DFT results

Compound & Symmetry & Functional & Remark & Highest-frequency Γ mode without LO–TO splitting [cm⁻¹] & expt. \\
\hline
rock-salt BrK & - & LAK & without LO-TO splitting & 128 & BrK (Fm-3m): highest zone-centre phonon = 115 cm⁻¹ (film, far-infrared transmission) \\
monoclinic KLuO₈W₂ & C2/c & BEEF-vdW & without LO-TO splitting & 907 & - \\
zircon-type LuO₄V & - & revPBE & without LO-TO splitting & 868 & highest zone-centre phonon = 899 cm⁻¹ (Raman) \\
orthorhombic ISbSe & Pnma & rVV10 & without LO-TO splitting & 195 & ISbSe (Pnma): highest zone-centre phonon = 207 cm⁻¹ (film, Raman) \\
α-Mn₃O₄ & - & PBE0 & without LO-TO splitting & 677 & highest zone-centre phonon = 660 cm⁻¹ (tetragonal spinel, single crystal, 300 K, Raman scattering) \\
NiWO4 & P2/c & PBE+D3 & without LO-TO splitting & 824 & highest zone-centre phonon = 892 cm⁻¹ (monoclinic wolframite, single crystal, 300 K, polarized Raman scattering) \\
beta-MnS & F-43m & r2SCAN+D4 & without LO-TO splitting & 292 & MnS (rock salt, Fm-3m): highest zone-centre phonon = 185 cm⁻¹ (infrared reflectance) \\
hexagonal C₂GeTi₃ & P6₃/mmc & PBE0 & without LO-TO splitting & 706 & highest zone-centre phonon = 664 cm⁻¹ (highest Raman-active mode, A1g, Raman spectroscopy) \\
pyrochlore O₇Ti₂Y₂ & - & DFT-HSE06 & without LO-TO splitting & 801 & - \\
orthorhombic S₃SnZr & Pnma & vdW-DF2 & without LO-TO splitting & 308 & highest zone-centre phonon = 331.5 cm⁻¹ (single crystal, 5 K, Raman) \\
rock-salt FK & - & LAK & without LO-TO splitting & 216 & highest zone-centre phonon = 185.8 cm⁻¹ \\
chalcostibite CuSbS2 & Pnma & HSEsol & without LO-TO splitting & 359 & CuSbS2 (chalcostibite, Pnma): highest zone-centre phonon = 335 cm⁻¹ (film, Raman) \\
NaI & Fm-3m & B3LYP & without LO-TO splitting & 91 & NaI (Fm-3m): highest zone-centre phonon = 115 cm⁻¹ (film, far-infrared transmission) \\
monoclinic Cl₅KPb₂ & P2₁/c & r2SCAN+rVV10, harmonic & it relaxed far from the starting structure; without LO-TO splitting & 221 & - \\
cubic AsB & - & revPBE & without LO-TO splitting & 672 & highest zone-centre phonon = 698 cm⁻¹ (zinc blende, single crystal, 294 K, Raman spectroscopy) \\
WOCl4 & I4 & RPBE & without LO-TO splitting & 1001 & - \\
Cs₂I₆Sn double perovskite & - & r2SCAN0 & without LO-TO splitting & 167 & - \\
monoclinic S₃Zr & P2₁/m & r2SCAN-L & without LO-TO splitting & 523 & highest zone-centre phonon = 530 cm⁻¹ (ZrSe3 type, Ag mode, S-S pair stretch, Raman) \\
rock-salt EuS & - & HSEsol & without LO-TO splitting & 179 & zone-centre TO phonon = 178.4 cm⁻¹ (cubic, IR measurement) \\
Sn4As3 & R-3m & r2SCAN+rVV10, harmonic & without LO-TO splitting & 172 & Sn4As3 (R3m): highest zone-centre phonon = 178 cm⁻¹ (single crystal, polarized Raman) \\
monoclinic Na₂O₇Ti₃ & P2₁/m & DFT-r2SCAN & without LO-TO splitting & 910 & - \\
cubic CoO & Fm3̄m & RPBE & without LO-TO splitting & 293 & highest zone-centre phonon = 336 cm⁻¹ (at room temperature, by infrared reflectivity, on a single crystal) \\
tetragonal BiClO & P4/nmm & vdW-DF3-opt2 & without LO-TO splitting & 464 & - \\
t-Na₃PS₄ & - & optB88-vdW & without LO-TO splitting & 528 & highest zone-centre phonon = 570 cm⁻¹ (powder, 100 K, Raman) \\